First-principles data

| compound | symmetry | theory | result | measured |
|---|---|---|---|---|
| KHgF3 | P4/mmm | r²SCAN | ρ 5.93 g/cm^3; cohesive energy (E_coh) 2.96 eV per atom | - |
| Mg3ZnSe4 | I-42m | HSEsol | total magnetic moment per atom 0.00 Bohr magnetons per atom | - |
| cubic Y3KF10 | - | r²SCAN | E_f -4.30 eV per atom | - |
| BeMgH4 | C222_1 | r2SCANh | cell volume per atom 10.3 Å^3/atom | - |
| GdAu2In | Fm-3m | r²SCAN | bulk modulus K 97 GPa | - |
| Fe2LaKO5 | P4/mmm | r2SCAN+U | largest local moment 3.70 μB; saturation magnetisation μ_0M_s 0.00 T; energetic preference for ferromagnetism over the lowest-lying alternative ordering -293 meV per magnetic atom | - |
| LiInS2 | Pna21 | r²SCAN | energy liberated on incorporation of O2 4.57 eV per molecule; first-step O2 uptake by mass 13.8 % | - |
| Os3Mg2Li | R-3m | r²SCAN | ρ 11.04 g/cm^3; decomposition energy (negative if stable) 187 meV atom⁻¹; cohesive energy (E_coh) 4.77 eV per atom; electronic density of states at the Fermi level N(E_F) 0.32 per eV per atom | - |
| TiNiLa2O6 | R-3 | r2SCAN+U | cell volume per atom 12.1 Å^3/atom | - |
| MoReOs | Ama2 | r²SCAN | total magnetic moment per atom 0.00 Bohr magnetons per atom | - |
| YAs2P3 | P2_1/m | r²SCAN | ρ 4.16 g/cm^3; decomposition energy (negative if stable) 115 meV atom⁻¹; cohesive energy (E_coh) 3.86 eV per atom | - |
| Rh2FeTi | Fm-3m | GGA-PBE | ρ 9.08 g/cm^3; decomposition energy (negative if stable) 111 meV atom⁻¹; cohesive energy (E_coh) 5.85 eV per atom; electronic density of states at the Fermi level N(E_F) 1.59 per eV per atom | - |
| TcMoNa2O6 | P2_1/c | r2SCAN+rVV10 | largest local moment 1.22 μB; saturation magnetisation μ_0M_s 0.00 T; spin polarization ratio at the Fermi energy (absolute value) 0.0 %; energetic preference for ferromagnetism over the lowest-lying alternative ordering -193 meV per magnetic atom | - |
| ZrNaRbF6 | P4/nmm | r²SCAN | formation energy E_f of the most favorable swap defect between two different elements 1.43 eV | - |
| Mn2CuF6 | Cmc2_1 | r2SCAN+U | largest local moment 4.34 μB; saturation magnetisation μ_0M_s 0.00 T; energetic preference for ferromagnetism over the lowest-lying alternative ordering -24 meV per magnetic atom | - |
| MnCl4 | P2/c | r2SCAN+rVV10 | E_f -1.17 eV per atom | - |
| AcEuO2Se | P3m1 | r²SCAN | E_f -3.02 eV per atom | - |
| Mg2Si | Fm-3m | r²SCAN | ion-clamped dielectric constant (r²SCAN) 12.77 | electronic permittivity = 13.3 (300 K, quoted from Madelung's handbook) |
| Fe2Tl3Cl9 | P6_3/mmc | r2SCAN+U+rVV10 | E_f -1.15 eV per atom | - |
| Ca(OH)2 | P-3m1 | GGA-PBE | calculated band gap 4.09 eV | - |
| KAgSe | P63/mmc | r²SCAN | B_0 32 GPa; shear modulus of elasticity 18 GPa; Young's modulus of elasticity 45 GPa | - |
| ZrCl2 | C2/m | r2SCAN+D4 | total magnetic moment per atom 0.06 Bohr magnetons per atom | - |
| La2ZnRhO6 | P21/c | GGA-PBE | largest local moment 0.47 μB; saturation magnetisation μ_0M_s 0.09 T; spin polarization ratio at the Fermi energy (absolute value) 94 %; energetic preference for ferromagnetism over the lowest-lying alternative ordering 8 meV per magnetic atom | - |
| VK2Br4 | Pbam | GGA-PBE | ρ 3.28 g/cm^3; decomposition energy (negative if stable) 46 meV atom⁻¹; cohesive energy (E_coh) 3.14 eV per atom | - |